Relaxed structures from a DFT study of Re on Zr's site in Pb2ZrTiO6 (R3m)

They can include metastable forms and reference structures, such as a clean host or a free molecule. Learned potentials proposed many of the starting structures, and made any amorphous part.

A periodic cell (O78Pb26ReTi13Zr12, charge +1, atomic moments summing to 1.9 μB), relaxed in r2SCAN with forces of up to 0.12 eV/Å left:
130
Lattice="11.4679 -3.3105 4.7477 8.6009 1.6552 -9.4954 2.867 8.2762 9.4954" pbc="T T T"
O 9.972 2.396 -7.623
Ti 8.596 1.651 -6.265
O 7.154 0.819 -5.346
O 10.018 0.798 -5.321
O 12.912 0.814 -5.3
O 8.596 3.288 -5.326
Pb 11.437 3.299 -4.779
Zr 11.455 -0.032 -3.871
Zr 17.206 -0.013 -3.907
Zr 8.586 4.954 -3.871
O 12.991 -0.881 -2.878
O 15.687 -0.887 -2.897
O 18.724 -0.912 -2.91
O 5.753 1.724 -2.881
O 11.444 1.732 -2.867
O 17.187 1.732 -2.885
O 7.071 4.056 -2.885
O 10.105 4.07 -2.879
O 12.793 4.08 -2.874
Pb 8.526 1.593 -2.512
Pb 11.503 6.522 -2.456
Pb 14.353 1.597 -2.439
Ti 14.318 -1.682 -1.512
Ti 5.715 3.302 -1.519
Ti 11.453 3.253 -1.51
Ti 17.187 3.281 -1.514
O 2.89 -0.022 -0.571
O 14.322 -0.015 -0.578
O 4.333 2.434 -0.573
O 15.756 2.449 -0.564
O 7.245 2.473 -0.568
O 12.872 2.46 -0.567
O 18.628 2.455 -0.581
O 11.46 4.949 -0.594
O 17.201 4.948 -0.578
O 12.888 7.436 -0.583
O 10.022 7.451 -0.557
O 8.611 -0.002 -0.537
O 9.966 2.49 -0.535
Pb 5.723 -0.063 -0.084
Pb 11.469 -0.084 -0.084
Pb 17.199 -0.01 -0.054
Pb 8.581 4.876 -0.055
Pb 14.334 4.912 -0.035
Pb 11.483 9.862 -0.039
Re 8.601 1.63 0.737
Zr 2.895 1.624 0.894
Zr 14.322 1.616 0.885
Zr 11.436 6.561 0.859
Zr 17.191 6.608 0.875
O 7.181 0.908 1.725
O 10.009 0.91 1.743
O 11.401 -1.537 1.841
O 8.546 3.321 1.798
O 15.837 0.738 1.899
O 4.456 0.785 1.86
O 12.747 0.779 1.854
O 2.848 3.392 1.869
O 14.316 3.386 1.865
O 20.05 3.397 1.877
O 7.258 5.719 1.871
O 9.944 5.676 1.871
O 15.7 5.709 1.881
O 18.715 5.732 1.853
O 13.011 5.771 1.859
O 11.499 8.334 1.86
Pb 14.401 -1.787 2.295
Pb 8.603 -1.725 2.278
Pb 5.865 3.213 2.272
Pb 11.405 3.214 2.28
Pb 17.208 3.341 2.305
Pb 14.185 8.164 2.281
Pb 8.585 8.296 2.288
Ti 14.316 4.926 3.246
Ti 20.076 4.935 3.244
Ti 8.601 4.952 3.237
Ti 5.67 -0.067 3.255
Ti 11.533 -0.064 3.253
O 7.187 -0.805 4.125
O 10.011 -0.797 4.123
O 5.764 1.637 4.147
O 20.058 6.62 4.146
O 12.899 -0.864 4.182
O 11.448 1.626 4.152
O 17.21 1.628 4.177
O 4.281 4.121 4.196
O 7.153 4.126 4.167
O 10.012 4.086 4.155
O 12.882 4.12 4.167
O 15.749 4.107 4.178
O 18.603 4.152 4.167
O 8.614 6.582 4.175
O 14.314 6.602 4.172
Pb 8.617 1.591 4.656
Pb 14.335 1.66 4.729
Pb 5.716 6.548 4.704
Pb 11.47 6.592 4.703
Pb 17.205 6.563 4.707
Zr 5.743 3.254 5.606
Zr 11.449 3.288 5.607
Zr 17.21 3.275 5.626
Zr 8.595 8.244 5.598
O 7.247 2.417 6.636
O 9.941 2.406 6.62
O 12.972 2.427 6.611
O 15.66 2.439 6.62
O 5.713 5.047 6.603
O 17.194 5.046 6.617
O 11.432 5.056 6.613
O 4.395 7.425 6.627
O 7.074 7.403 6.62
O 10.144 7.442 6.616
O 12.812 7.382 6.629
Pb 11.473 0.02 7.054
Pb 8.612 4.892 7.053
Pb 14.326 4.886 7.053
Ti 14.356 1.606 7.996
Ti 5.725 6.576 7.99
Ti 11.466 6.604 7.988
O 12.89 0.806 8.917
O 14.347 3.298 8.925
O 7.162 5.775 8.92
O 10.015 5.786 8.9
O 12.889 5.77 8.914
O 15.748 5.807 8.923
O 18.634 5.779 8.907
Pb 11.458 3.29 9.453
Zr 14.326 4.931 10.369
O 8.665 6.745 11.342
O 12.797 4.086 11.367

A periodic cell (O78Pb26ReTi13Zr12, charge -1, atomic moments summing to 1.9 μB), relaxed in r2SCAN:
130
Lattice="11.4679 -3.3105 4.7477 8.6009 1.6552 -9.4954 2.867 8.2762 9.4954" pbc="T T T"
O 10.003 2.439 -7.631
Ti 8.65 1.681 -6.262
O 10.063 0.848 -5.318
O 7.203 0.864 -5.319
O 12.928 0.873 -5.325
O 15.807 0.856 -5.327
O 8.64 3.331 -5.332
Pb 11.568 3.325 -4.789
Zr 11.524 0.024 -3.891
Zr 17.247 0.027 -3.893
Zr 8.64 4.987 -3.878
O 13.032 -0.852 -2.88
O 15.721 -0.841 -2.885
O 18.768 -0.841 -2.886
O 5.74 1.757 -2.865
O 11.454 1.763 -2.858
O 17.245 1.781 -2.886
O 7.131 4.061 -2.874
O 10.12 4.068 -2.856
O 12.831 4.117 -2.868
Pb 8.695 1.7 -2.464
Pb 14.384 1.69 -2.436
Pb 11.495 6.637 -2.429
Ti 14.369 -1.632 -1.506
Ti 5.791 3.341 -1.506
Ti 11.483 3.321 -1.497
Ti 17.232 3.323 -1.517
O 2.913 0.039 -0.59
O 14.38 0.02 -0.574
O 4.323 2.505 -0.585
O 12.94 2.492 -0.579
O 15.8 2.485 -0.578
O 18.667 2.494 -0.576
O 11.486 5.02 -0.578
O 17.217 4.979 -0.582
O 10.075 7.488 -0.578
O 12.931 7.5 -0.567
O 8.6 0.013 -0.487
O 7.187 2.512 -0.503
O 10.062 2.535 -0.477
Pb 5.813 0.027 -0.042
Pb 17.232 0.013 -0.04
Pb 11.445 0.063 -0.028
Pb 8.658 4.956 -0.027
Pb 14.377 4.98 -0.032
Re 8.614 1.687 0.738
Zr 2.917 1.687 0.868
Zr 14.367 1.668 0.875
Zr 11.511 6.633 0.87
O 10.043 0.811 1.824
O 11.45 -1.51 1.864
O 4.425 0.802 1.855
O 12.795 0.834 1.863
O 15.885 0.79 1.877
O 7.14 0.862 1.899
O 2.897 3.436 1.874
O 8.576 3.387 1.882
O 14.377 3.425 1.859
O 20.12 3.416 1.872
O 18.737 5.721 1.869
O 7.285 5.763 1.864
O 9.983 5.759 1.867
O 13.024 5.757 1.865
O 15.717 5.763 1.864
O 11.478 8.4 1.868
Pb 8.72 -1.439 2.249
Pb 14.485 -1.697 2.294
Pb 5.916 3.281 2.29
Pb 11.44 3.283 2.283
Pb 17.249 3.386 2.309
Pb 8.649 8.284 2.309
Pb 14.441 8.334 2.314
Ti 11.541 0.018 3.243
Ti 5.829 0.053 3.19
Ti 8.641 4.947 3.206
Ti 14.362 4.988 3.234
Ti 20.107 5.02 3.246
O 10.046 -0.776 4.153
O 12.912 -0.788 4.186
O 5.722 1.703 4.187
O 11.458 1.683 4.159
O 17.232 1.682 4.168
O 10.061 4.139 4.166
O 4.324 4.191 4.201
O 7.176 4.176 4.195
O 12.925 4.153 4.157
O 15.801 4.154 4.16
O 18.666 4.162 4.167
O 8.636 6.634 4.169
O 14.354 6.636 4.176
O 20.105 6.639 4.184
Pb 8.686 1.678 4.672
Pb 14.41 1.694 4.725
Pb 5.78 6.609 4.71
Pb 11.525 6.641 4.711
Pb 17.267 6.682 4.707
Zr 5.776 3.324 5.62
Zr 11.514 3.338 5.615
Zr 17.245 3.344 5.615
Zr 8.65 8.279 5.6
O 7.278 2.445 6.629
O 9.978 2.464 6.614
O 13.014 2.452 6.611
O 15.707 2.477 6.61
O 5.768 5.098 6.626
O 11.498 5.095 6.612
O 17.25 5.095 6.614
O 4.414 7.427 6.619
O 10.161 7.444 6.635
O 7.104 7.456 6.615
O 12.839 7.469 6.625
Pb 11.52 0.031 7.061
Pb 8.666 4.962 7.066
Pb 14.367 4.977 7.07
Ti 14.393 1.665 7.996
Ti 5.772 6.631 7.99
Ti 11.51 6.683 7.989
O 12.934 0.846 8.92
O 14.36 3.347 8.909
O 7.201 5.817 8.917
O 10.043 5.806 8.921
O 12.945 5.824 8.915
O 15.805 5.814 8.916
O 18.683 5.83 8.913
Pb 11.523 3.345 9.468
Pb 2.908 8.269 9.463
Zr 8.658 4.993 10.362
Zr 14.374 4.997 10.368
O 12.844 4.114 11.353
O 8.615 6.744 11.363

A periodic cell (O78Pb26ReTi13Zr12, charge -3), relaxed in r2SCAN:
130
Lattice="11.4679 -3.3105 4.7477 8.6009 1.6552 -9.4954 2.867 8.2762 9.4954" pbc="T T T"
O 9.893 2.505 -7.611
Ti 8.582 1.64 -6.242
O 12.919 0.736 -5.312
O 7.194 0.772 -5.293
O 10.055 0.925 -5.296
O 15.805 0.884 -5.3
O 8.479 3.318 -5.326
Pb 11.497 3.296 -4.769
Zr 11.454 0.004 -3.881
Zr 17.178 -0.01 -3.876
Zr 8.602 4.958 -3.871
O 12.9 -0.997 -2.88
O 18.667 -0.946 -2.872
O 15.591 -0.746 -2.853
O 17.342 1.756 -2.889
O 12.732 4.19 -2.881
O 5.893 1.725 -2.833
O 11.537 1.729 -2.818
O 10.015 3.952 -2.835
O 7.048 4.165 -2.839
Pb 14.303 1.658 -2.434
Pb 11.475 6.605 -2.424
Pb 8.585 1.638 -2.333
Ti 14.327 -1.668 -1.492
Ti 5.743 3.289 -1.487
Ti 11.428 3.298 -1.473
Ti 17.193 3.301 -1.5
O 2.781 -0.016 -0.554
O 14.185 -0.003 -0.573
O 15.833 2.344 -0.583
O 4.303 2.379 -0.563
O 12.984 2.58 -0.554
O 18.68 2.568 -0.568
O 17.053 4.936 -0.56
O 11.357 5.017 -0.573
O 10.076 7.546 -0.57
O 12.944 7.376 -0.549
O 8.516 -0.092 -0.414
O 10.139 2.471 -0.407
O 7.11 2.581 -0.417
Pb 11.406 0.032 -0.036
Pb 17.205 -0.046 -0.011
Pb 5.751 0.081 -0.043
Pb 8.583 4.89 -0.039
Pb 14.302 4.974 -0.028
Re 8.59 1.656 0.742
Zr 2.836 1.681 0.848
Zr 14.333 1.659 0.865
Zr 11.465 6.625 0.876
Zr 17.186 6.622 0.868
O 11.553 -1.548 1.848
O 15.78 0.648 1.868
O 4.314 0.683 1.86
O 10.026 0.739 1.941
O 7.07 0.861 1.929
O 12.767 0.868 1.876
O 2.95 3.415 1.873
O 8.674 3.356 1.945
O 14.474 3.405 1.875
O 20.17 3.396 1.874
O 7.174 5.646 1.861
O 12.894 5.61 1.877
O 18.638 5.634 1.875
O 9.865 5.843 1.852
O 15.581 5.875 1.87
O 11.522 8.372 1.901
Pb 14.262 -1.582 2.327
Pb 8.559 -1.518 2.28
Pb 11.387 3.236 2.289
Pb 5.815 3.301 2.289
Pb 17.203 3.292 2.327
Pb 8.595 8.16 2.324
Pb 14.414 8.342 2.326
Ti 11.354 0.028 3.158
Ti 5.792 0.069 3.15
Ti 8.609 4.856 3.156
Ti 14.309 4.972 3.248
Ti 20.064 4.978 3.261
O 10.044 -0.946 4.18
O 12.915 -0.779 4.177
O 5.608 1.673 4.187
O 11.376 1.663 4.21
O 17.077 1.694 4.175
O 12.963 4.035 4.189
O 18.684 4.036 4.17
O 7.18 4.065 4.197
O 4.343 4.216 4.167
O 10.108 4.239 4.191
O 15.819 4.27 4.175
O 8.502 6.638 4.175
O 14.176 6.612 4.195
O 19.95 6.602 4.199
Pb 11.44 -3.263 4.722
Pb 8.586 1.642 4.7
Pb 14.291 1.641 4.706
Pb 5.759 6.576 4.714
Pb 11.441 6.579 4.729
Pb 17.185 6.677 4.712
Zr 5.725 3.3 5.619
Zr 11.453 3.299 5.62
Zr 17.178 3.316 5.608
Zr 8.584 8.25 5.62
O 7.173 2.303 6.623
O 12.922 2.349 6.647
O 15.613 2.53 6.613
O 9.867 2.552 6.632
O 5.803 5.055 6.627
O 11.588 5.072 6.606
O 17.341 5.069 6.634
O 4.329 7.319 6.64
O 7.028 7.459 6.629
O 10.047 7.324 6.672
O 12.733 7.55 6.664
Pb 11.44 -0.032 7.051
Pb 8.614 4.979 7.068
Pb 14.294 4.96 7.065
Ti 14.329 1.642 7.996
Ti 5.723 6.636 7.995
Ti 11.461 6.655 8.015
O 12.962 0.715 8.94
O 14.245 3.291 8.94
O 10.055 5.646 8.928
O 15.809 5.694 8.925
O 12.971 5.841 8.926
O 7.206 5.862 8.911
O 18.666 5.908 8.964
Pb 11.45 3.337 9.479
Zr 14.321 4.956 10.365
O 12.744 4.179 11.37
O 8.678 6.709 11.364

A periodic cell (O78Pb26ReTi13Zr12, charge -2, atomic moments summing to 1 μB), relaxed in r2SCAN:
130
Lattice="11.4679 -3.3105 4.7477 8.6009 1.6552 -9.4954 2.867 8.2762 9.4954" pbc="T T T"
O 9.888 2.488 -7.623
Ti 8.563 1.649 -6.253
O 7.186 0.766 -5.3
O 12.917 0.764 -5.32
O 10.047 0.914 -5.308
O 15.786 0.867 -5.298
O 8.494 3.311 -5.326
Pb 11.441 3.31 -4.78
Zr 11.447 0.003 -3.888
Zr 17.168 0.002 -3.875
Zr 8.573 4.97 -3.882
O 12.901 -0.971 -2.874
O 18.659 -0.951 -2.87
O 15.598 -0.775 -2.859
O 5.858 1.728 -2.857
O 17.302 1.757 -2.879
O 10.013 3.964 -2.866
O 7.043 4.14 -2.856
O 12.74 4.143 -2.883
O 11.501 1.735 -2.842
Pb 8.577 1.654 -2.438
Pb 14.29 1.663 -2.431
Pb 11.438 6.649 -2.431
Ti 14.313 -1.666 -1.504
Ti 5.744 3.283 -1.498
Ti 11.406 3.305 -1.493
Ti 17.178 3.31 -1.509
O 2.769 -0.02 -0.562
O 14.217 -0.005 -0.572
O 4.308 2.38 -0.565
O 15.802 2.385 -0.581
O 12.932 2.538 -0.56
O 18.66 2.555 -0.578
O 11.355 4.973 -0.584
O 17.084 4.96 -0.575
O 12.923 7.361 -0.572
O 10.054 7.511 -0.582
O 8.542 -0.014 -0.462
O 10.066 2.417 -0.463
O 7.142 2.542 -0.456
Pb 11.404 0.026 -0.042
Pb 17.16 -0.034 -0.02
Pb 5.739 0.085 -0.042
Pb 8.557 4.922 -0.038
Pb 14.297 4.978 -0.029
Zr 2.831 1.68 0.847
Re 8.582 1.654 0.762
Zr 14.31 1.664 0.865
Zr 11.449 6.627 0.869
Zr 17.173 6.632 0.87
O 9.871 5.804 1.847
O 11.541 -1.553 1.867
O 4.316 0.695 1.861
O 15.778 0.67 1.869
O 7.097 0.831 1.905
O 10.022 0.751 1.947
O 12.767 0.845 1.879
O 8.686 3.349 1.908
O 2.927 3.41 1.873
O 14.439 3.408 1.877
O 20.134 3.401 1.867
O 12.903 5.64 1.867
O 7.176 5.667 1.863
O 18.65 5.668 1.868
O 15.596 5.854 1.863
O 11.508 8.361 1.891
Pb 14.247 -1.568 2.322
Pb 8.524 -1.525 2.292
Pb 5.768 3.324 2.285
Pb 11.358 3.252 2.293
Pb 17.173 3.29 2.324
Pb 8.573 8.208 2.315
Pb 14.347 8.34 2.321
Ti 11.356 0.03 3.166
Ti 5.747 0.053 3.18
Ti 8.586 4.898 3.185
Ti 14.296 4.972 3.245
Ti 20.044 4.981 3.253
O 10.043 -0.929 4.198
O 12.911 -0.779 4.181
O 5.649 1.669 4.162
O 11.402 1.672 4.207
O 17.111 1.679 4.171
O 7.184 4.058 4.174
O 12.943 4.069 4.193
O 18.661 4.058 4.169
O 4.336 4.199 4.161
O 10.09 4.228 4.195
O 15.801 4.242 4.166
O 8.528 6.619 4.165
O 14.203 6.624 4.179
O 19.962 6.602 4.197
Pb 11.425 -3.244 4.709
Pb 14.258 1.635 4.698
Pb 8.565 1.654 4.689
Pb 5.71 6.604 4.715
Pb 11.423 6.584 4.711
Pb 17.182 6.667 4.712
Zr 5.7 3.301 5.621
Zr 11.44 3.308 5.619
Zr 17.159 3.314 5.605
Zr 8.568 8.256 5.615
O 7.177 2.331 6.614
O 12.925 2.358 6.64
O 9.876 2.526 6.625
O 15.616 2.507 6.614
O 5.8 5.05 6.615
O 11.573 5.077 6.625
O 17.304 5.069 6.623
O 4.318 7.309 6.623
O 7.022 7.445 6.621
O 12.736 7.524 6.645
O 10.053 7.345 6.651
Pb 11.425 -0.009 7.045
Pb 8.578 4.984 7.063
Pb 14.278 4.968 7.061
Ti 14.314 1.65 7.985
Ti 5.711 6.638 7.992
Ti 11.444 6.659 7.997
O 12.943 0.731 8.931
O 14.25 3.298 8.93
O 10.052 5.709 8.921
O 15.798 5.707 8.927
O 7.191 5.857 8.909
O 12.956 5.86 8.928
O 18.661 5.879 8.941
Pb 11.432 3.337 9.473
Zr 14.303 4.97 10.362
O 12.757 4.146 11.367
O 8.68 6.723 11.363

A periodic cell (O78Pb26ReTi13Zr12, atomic moments summing to 2.8 μB), relaxed in r2SCAN:
130
Lattice="11.4679 -3.3105 4.7477 8.6009 1.6552 -9.4954 2.867 8.2762 9.4954" pbc="T T T"
O 9.957 2.416 -7.634
Ti 8.602 1.648 -6.265
O 7.173 0.813 -5.335
O 10.041 0.815 -5.326
O 12.918 0.836 -5.325
O 15.788 0.841 -5.341
O 8.599 3.293 -5.329
Pb 11.471 3.296 -4.775
Zr 11.461 -0.018 -3.869
Zr 17.204 -0.004 -3.891
Zr 8.605 4.947 -3.872
O 13.005 -0.885 -2.891
O 15.702 -0.901 -2.882
O 18.724 -0.899 -2.894
O 5.813 1.728 -2.879
O 11.491 1.733 -2.864
O 17.22 1.746 -2.882
O 7.084 4.064 -2.875
O 10.116 4.05 -2.87
O 12.816 4.068 -2.889
Pb 8.449 1.593 -2.511
Pb 14.3 1.656 -2.434
Pb 11.475 6.577 -2.437
Ti 14.324 -1.657 -1.505
Ti 5.718 3.313 -1.509
Ti 11.436 3.272 -1.502
Ti 17.199 3.285 -1.516
O 2.854 -0.005 -0.582
O 14.339 -0.011 -0.578
O 4.306 2.447 -0.585
O 12.921 2.475 -0.585
O 15.781 2.454 -0.569
O 18.646 2.473 -0.579
O 11.476 4.957 -0.595
O 17.207 4.959 -0.588
O 10.034 7.438 -0.577
O 12.888 7.443 -0.585
O 8.603 0.001 -0.531
O 7.183 2.461 -0.544
O 10.057 2.473 -0.484
Pb 5.771 0.011 -0.045
Pb 11.43 0.013 -0.039
Pb 17.198 -0.005 -0.046
Pb 8.596 4.915 -0.041
Pb 14.33 4.948 -0.042
Re 8.609 1.649 0.732
Zr 2.881 1.647 0.875
Zr 14.337 1.646 0.878
Zr 11.461 6.599 0.861
O 7.145 0.812 1.807
O 10.039 0.778 1.828
O 8.568 3.32 1.826
O 11.464 -1.551 1.853
O 15.841 0.721 1.878
O 4.412 0.784 1.861
O 12.779 0.798 1.856
O 2.85 3.408 1.859
O 14.337 3.4 1.865
O 20.082 3.384 1.866
O 7.268 5.718 1.86
O 9.958 5.677 1.852
O 13 5.749 1.857
O 15.694 5.735 1.866
O 18.698 5.688 1.856
O 11.477 8.354 1.864
Pb 14.308 -1.695 2.307
Pb 8.615 -1.504 2.267
Pb 5.892 3.211 2.261
Pb 11.407 3.266 2.278
Pb 17.248 3.374 2.302
Pb 14.313 8.241 2.303
Pb 8.595 8.31 2.289
Ti 5.724 -0.021 3.232
Ti 11.477 -0.004 3.232
Ti 14.329 4.948 3.237
Ti 8.611 4.957 3.233
Ti 20.086 4.986 3.244
O 10.03 -0.83 4.154
O 12.892 -0.827 4.158
O 11.45 1.648 4.165
O 17.204 1.634 4.178
O 5.759 1.652 4.152
O 4.307 4.137 4.175
O 7.177 4.119 4.162
O 10.031 4.104 4.151
O 12.898 4.133 4.165
O 15.77 4.131 4.168
O 18.63 4.129 4.16
O 8.636 6.59 4.169
O 14.344 6.619 4.159
O 20.067 6.61 4.173
Pb 8.618 1.645 4.675
Pb 14.337 1.667 4.72
Pb 5.681 6.584 4.708
Pb 11.466 6.618 4.703
Pb 17.213 6.597 4.71
Zr 5.736 3.289 5.609
Zr 11.467 3.311 5.616
Zr 17.213 3.293 5.614
Zr 8.575 8.247 5.604
O 7.253 2.425 6.622
O 9.949 2.436 6.616
O 12.98 2.437 6.613
O 15.669 2.449 6.606
O 17.213 5.05 6.612
O 5.72 5.058 6.602
O 11.427 5.076 6.615
O 4.392 7.414 6.606
O 7.08 7.39 6.625
O 12.822 7.386 6.621
O 10.158 7.465 6.616
Pb 11.476 0.008 7.056
Pb 8.598 4.904 7.062
Pb 14.36 4.916 7.057
Ti 14.366 1.619 7.987
Ti 5.734 6.606 7.994
Ti 11.47 6.61 7.987
O 12.908 0.809 8.915
O 14.356 3.302 8.914
O 7.153 5.77 8.921
O 10.021 5.801 8.906
O 12.897 5.779 8.913
O 15.768 5.781 8.908
O 18.65 5.791 8.914
Pb 11.467 3.278 9.464
Pb 2.873 8.251 9.451
Zr 8.607 4.965 10.363
Zr 14.319 4.956 10.363
O 12.811 4.074 11.362
O 8.627 6.728 11.357

A periodic cell (O78Pb26ReTi13Zr12, charge +2, atomic moments summing to 0.9 μB), relaxed in r2SCAN:
130
Lattice="11.4679 -3.3105 4.7477 8.6009 1.6552 -9.4954 2.867 8.2762 9.4954" pbc="T T T"
O 9.961 2.387 -7.627
Ti 8.602 1.664 -6.261
O 15.769 0.85 -5.358
O 7.142 0.837 -5.344
O 10.011 0.795 -5.325
O 12.897 0.813 -5.312
O 8.579 3.302 -5.33
Pb 11.473 3.324 -4.772
Zr 11.458 -0.018 -3.866
Zr 17.205 0.012 -3.914
Zr 8.596 4.957 -3.867
O 12.986 -0.881 -2.884
O 15.692 -0.884 -2.882
O 18.703 -0.912 -2.906
O 5.749 1.733 -2.867
O 11.457 1.747 -2.864
O 17.194 1.744 -2.883
O 7.074 4.064 -2.877
O 10.115 4.092 -2.87
O 12.795 4.107 -2.879
Pb 8.55 1.582 -2.506
Pb 11.522 6.494 -2.458
Pb 14.351 1.639 -2.436
Ti 14.334 -1.674 -1.516
Ti 5.69 3.325 -1.529
Ti 11.442 3.254 -1.496
Ti 17.188 3.287 -1.507
O 2.878 -0.019 -0.566
O 14.273 -0.005 -0.572
O 4.342 2.43 -0.56
O 7.276 2.415 -0.563
O 15.761 2.443 -0.556
O 12.893 2.482 -0.573
O 18.628 2.464 -0.577
O 11.47 4.954 -0.586
O 17.201 4.95 -0.572
O 12.881 7.442 -0.563
O 8.537 0.033 -0.545
O 9.982 2.492 -0.529
O 10.002 7.435 -0.546
Pb 5.721 -0.059 -0.091
Pb 11.589 -0.122 -0.146
Pb 17.239 0.009 -0.062
Pb 8.586 4.947 -0.083
Pb 14.307 4.907 -0.043
Pb 11.483 9.865 -0.035
Re 8.577 1.64 0.749
Zr 2.894 1.629 0.897
Zr 14.324 1.619 0.892
Zr 11.431 6.572 0.869
Zr 17.18 6.613 0.878
O 7.153 0.905 1.715
O 9.914 0.88 1.656
O 8.494 3.247 1.722
O 11.39 -1.513 1.835
O 12.717 0.799 1.838
O 15.837 0.742 1.921
O 4.435 0.775 1.867
O 2.859 3.395 1.878
O 14.283 3.385 1.868
O 20.042 3.407 1.875
O 9.929 5.637 1.855
O 7.259 5.681 1.861
O 12.983 5.748 1.872
O 15.68 5.709 1.884
O 18.687 5.722 1.871
O 11.461 8.336 1.87
Pb 8.605 -1.756 2.276
Pb 14.432 -1.819 2.288
Pb 5.782 3.258 2.289
Pb 11.525 3.301 2.29
Pb 17.231 3.367 2.302
Pb 14.211 8.208 2.287
Pb 8.618 8.387 2.276
Ti 14.339 4.949 3.248
Ti 20.078 4.938 3.247
Ti 5.668 -0.058 3.26
Ti 11.557 -0.072 3.261
Ti 8.593 5.017 3.26
O 10.004 -0.796 4.113
O 11.411 1.633 4.124
O 9.988 4.083 4.137
O 12.902 -0.85 4.197
O 5.73 1.645 4.155
O 17.23 1.609 4.196
O 4.278 4.142 4.188
O 7.149 4.133 4.157
O 12.877 4.12 4.158
O 15.751 4.098 4.18
O 18.61 4.129 4.171
O 8.608 6.6 4.186
O 14.31 6.603 4.18
O 20.037 6.616 4.162
Pb 8.639 1.619 4.664
Pb 14.338 1.676 4.734
Pb 5.702 6.568 4.719
Pb 11.487 6.622 4.709
Pb 17.21 6.592 4.714
Zr 5.755 3.271 5.604
Zr 11.441 3.302 5.597
Zr 17.214 3.287 5.635
Zr 8.598 8.264 5.61
O 7.242 2.422 6.643
O 9.937 2.419 6.618
O 12.96 2.422 6.598
O 15.663 2.443 6.62
O 17.194 5.05 6.631
O 5.697 5.063 6.608
O 11.432 5.063 6.617
O 4.383 7.441 6.637
O 7.061 7.427 6.624
O 10.137 7.438 6.614
O 12.805 7.405 6.637
Pb 11.47 0.036 7.052
Pb 8.606 4.897 7.062
Pb 14.331 4.905 7.056
Ti 14.339 1.627 7.994
Ti 5.719 6.577 8.002
Ti 11.456 6.597 7.989
O 12.883 0.828 8.918
O 14.322 3.318 8.923
O 7.156 5.774 8.92
O 10.008 5.789 8.908
O 12.874 5.799 8.921
O 15.725 5.839 8.925
O 18.627 5.803 8.923
Pb 11.445 3.284 9.45
Zr 14.316 4.941 10.379
O 8.649 6.743 11.349
O 12.77 4.124 11.378

A periodic cell (O78Pb26ReTi13Zr12, charge -1, atomic moments summing to 1.9 μB), relaxed in r2SCAN:
130
Lattice="11.4679 -3.3105 4.7477 8.6009 1.6552 -9.4954 2.867 8.2762 9.4954" pbc="T T T"
O 9.933 2.454 -7.645
Ti 8.557 1.658 -6.258
O 7.178 0.806 -5.316
O 12.921 0.848 -5.291
O 10.037 0.862 -5.34
O 8.577 3.302 -5.323
Pb 11.401 3.299 -4.789
Zr 11.45 -0.025 -3.892
Zr 17.186 -0.011 -3.888
Zr 8.577 4.971 -3.883
O 12.945 -0.911 -2.875
O 18.699 -0.91 -2.894
O 15.64 -0.833 -2.9
O 5.789 1.742 -2.874
O 11.391 1.739 -2.874
O 17.191 1.751 -2.896
O 7.062 4.104 -2.875
O 10.078 4.062 -2.874
O 12.789 4.055 -2.891
Pb 8.644 1.583 -2.493
Pb 11.442 6.648 -2.453
Pb 14.355 1.64 -2.444
Ti 14.307 -1.666 -1.516
Ti 5.756 3.273 -1.513
Ti 11.453 3.297 -1.514
Ti 17.192 3.315 -1.524
O 2.829 -0.007 -0.578
O 14.313 -0.008 -0.581
O 4.308 2.455 -0.581
O 12.894 2.477 -0.593
O 15.76 2.456 -0.596
O 18.623 2.482 -0.588
O 11.449 4.969 -0.596
O 17.17 4.967 -0.588
O 12.888 7.432 -0.599
O 10.02 7.467 -0.585
O 8.611 -0.006 -0.499
O 7.178 2.521 -0.494
O 10.038 2.475 -0.505
Pb 11.418 -0.001 -0.054
Pb 5.781 0.046 -0.037
Pb 17.161 -0.011 -0.029
Pb 8.557 4.904 -0.049
Pb 14.314 4.981 -0.039
Re 8.607 1.663 0.734
Zr 11.427 6.612 0.846
Zr 2.857 1.664 0.851
Zr 14.321 1.663 0.862
Zr 17.176 6.632 0.867
O 7.134 0.863 1.812
O 18.706 5.741 1.841
O 12.991 5.782 1.843
O 11.5 -1.553 1.855
O 4.41 0.798 1.856
O 10.077 0.824 1.895
O 12.792 0.801 1.852
O 15.824 0.756 1.869
O 2.852 3.414 1.854
O 8.631 3.361 1.885
O 14.337 3.421 1.863
O 20.054 3.408 1.865
O 9.933 5.738 1.859
O 7.25 5.755 1.853
O 15.67 5.768 1.864
O 11.537 8.363 1.866
Pb 8.512 -1.55 2.269
Pb 14.264 -1.6 2.313
Pb 5.845 3.172 2.26
Pb 11.351 3.236 2.293
Pb 17.186 3.287 2.314
Pb 8.511 8.195 2.307
Pb 14.151 8.227 2.27
Ti 5.677 -0.023 3.235
Ti 11.387 0.021 3.177
Ti 8.576 4.904 3.189
Ti 14.304 4.954 3.237
Ti 20.044 4.986 3.235
O 7.196 -0.771 4.142
O 5.75 1.659 4.144
O 10.033 -0.849 4.17
O 12.909 -0.8 4.153
O 11.487 1.673 4.181
O 17.204 1.683 4.165
O 4.282 4.13 4.175
O 7.155 4.109 4.162
O 12.901 4.145 4.175
O 10.054 4.177 4.188
O 15.763 4.183 4.173
O 18.611 4.159 4.156
O 8.594 6.612 4.161
O 14.281 6.643 4.153
O 20.016 6.636 4.151
Pb 11.463 -3.266 4.699
Pb 8.529 1.626 4.67
Pb 14.256 1.626 4.694
Pb 5.716 6.591 4.704
Pb 11.4 6.567 4.692
Pb 17.198 6.564 4.711
Zr 5.699 3.296 5.602
Zr 11.431 3.306 5.608
Zr 17.164 3.27 5.604
Zr 8.575 8.261 5.606
O 7.226 2.408 6.601
O 9.924 2.437 6.621
O 12.957 2.424 6.618
O 15.639 2.468 6.625
O 5.738 5.044 6.601
O 11.51 5.074 6.62
O 17.254 5.061 6.601
O 4.368 7.372 6.603
O 7.061 7.389 6.608
O 10.096 7.407 6.629
O 12.761 7.479 6.626
Pb 11.471 0.035 7.043
Pb 14.281 4.906 7.057
Pb 8.557 4.97 7.053
Ti 14.345 1.632 7.98
Ti 5.713 6.638 7.98
Ti 11.445 6.639 7.982
O 12.891 0.793 8.905
O 14.32 3.298 8.916
O 7.154 5.795 8.909
O 10.02 5.779 8.906
O 12.928 5.806 8.917
O 15.783 5.757 8.915
O 18.649 5.817 8.904
Pb 11.439 3.332 9.454
Zr 14.308 4.965 10.352
O 12.805 4.078 11.357
O 8.671 6.749 11.356
